Calculated properties

MACE-MPA-0 (machine-learned potential) predicts that HYO2 [Pmn21] has a lowest optical phonon at the zone centre (negative if imaginary) of 112.0 cm⁻¹.
SevenNet-0 (machine-learned potential) predicts that NiCuAl2 [P3m1] has a lowest optical phonon at the zone centre (negative if imaginary) of 98.78 cm⁻¹.
PBEsol predicts that MgZnSnSe4 [Aem2] has a calculated band gap of 1.2 eV.
PBEsol gives Sr2RuNbO6 [I4/m] (under biaxial strain of -0.8% in the (001) plane) a density of states within about 0.2 eV of the Fermi level of 0.333 states/eV per atom, a spin polarisation near the Fermi level of -72.71 %, a largest spin moment on one atom of 0.747 μB, an energy relative to the unstrained cell of 1.752 meV/atom and a mean in-plane stress, positive in tension of -2.751 GPa.
HSE06@PBE gives a 2D slab of MoSe2 a calculated band gap of 2.1 eV.
PBE0+D3(BJ) predicts that Mg6S4SeTe [P3m1] has a calculated smallest direct gap of 2.770 eV.
PET-MAD-S 1.6+D3(BJ) (machine-learned potential) predicts that Sc4YN5 [C2/m] has a formation energy of -2.2 eV/atom.
r²SCAN gives CeOTe [F-43m] a volume of 25 Å³/atom.
PBE predicts that LaOI [P4/nmm] has a calculated smallest direct gap of 3.198 eV. In the lab, LaOI (P4/nmm) shows a band gap of 4.82 eV (powder, diffuse reflectance).
PBEsol gives zinc-blende CdTe (ε = +1% along [111], all other strain components zero) (remark: doubtful) a static dielectric constant of 13. In the lab, unstrained CdTe (F-43m) shows a static permittivity of 10.6.
BLYP predicts that Ti4Hf4CN7 [Amm2] (remark: doubtful: it includes the strain energy of another functional's geometry) has a formation energy of -1.6 eV/atom.
PET-MAD-S 1.6 (machine-learned potential) gives InGa4Al3Sb8 [R3m] an elastic constant C44 of 22.76 GPa, a Poisson's ratio (Hill average) of 0.271, a Vickers hardness (empirical estimate) of 3.935 GPa, a longitudinal speed of sound in a polycrystal of 4.059 km/s, a transverse speed of sound in a polycrystal of 2.276 km/s and an elastic Debye temperature of 243.0 K.
LDA gives YTlO3 [R32] a hole mass (harmonic mean over directions) of 2.127 m_e.
r²SCAN+D3(BJ)-ATM gives wurtzite AlAs [P63mc] a lowest optical phonon at the zone centre (negative if imaginary) of 75.58 cm⁻¹.
MACE-MPA-0 (machine-learned potential) predicts that Ba4Al2TaNbO12 [I4/mmm] has a shear modulus (Hill average) of 94.15 GPa, a Young's modulus (Hill average) of 232.4 GPa, an elastic constant C11 of 298.3 GPa, an elastic constant C12 of 75.57 GPa, an elastic constant C13 of 98.38 GPa and an elastic constant C33 of 191.0 GPa.
PBEsol predicts that a 2D slab of ZrMo2O8 (in-plane uniaxial ε = +3.2%, ⊥ shortest lattice translation) has a calculated smallest direct gap of 3.302 eV.
PBE gives Co2Ag2AlAs [P3m1] (under uniaxial strain of +4.5% in the [0001] direction) a mean transverse strain of -1.071 %.
PBEsol predicts that HfTaTi2O8 [Pmmm] has a magnetic moment of 0.0 μB/atom.
PBE predicts that CdZn5S6 [P3m1] has a lattice constant a of 3.897 Å, a lattice constant c of 19.25 Å, a density of 4.141 g/cm³, a mean distance to the nearest neighbour of 2.369 Å, a shortest distance from Cd to its first shell of neighbours of 2.501 Å and a longest distance from Cd to its first shell of neighbours of 2.551 Å.
PBEsol gives Bi2MnAlO6 [R3] a volume of 12 Å³/atom.
PBEsol predicts that zinc-blende NbN [F-43m] has a density of states within about 0.2 eV of the Fermi level of 0.657 states/eV per atom, a mean Fermi velocity of 3.890 10⁵ m/s and an energy relative to the P63/mmc structure of 484.1 meV/atom.
PBE predicts that zinc-blende InP has a formation energy of -0.2 eV/atom. Measurements on it find a formation enthalpy of -22 kcal/mol (sphalerite, 298 K).
rVV10 predicts that Pt2Si3C3Sn2 [P3m1] (under biaxial strain of +2.4% in the (11-20) plane) has a lattice constant a of 3.304 Å, a lattice constant c of 17.21 Å, a density of 7.816 g/cm³, a mean distance to the nearest neighbour of 2.124 Å, a shortest distance from Sn to its first shell of neighbours of 2.168 Å and a longest distance from Sn to its first shell of neighbours of 2.332 Å.
PET-OMat-S (machine-learned potential) predicts that ordered InP0.75Sb0.25 [P3m1] (same cell size and shape as In4As3Sb) has an elastic constant C44 of 22.01 GPa.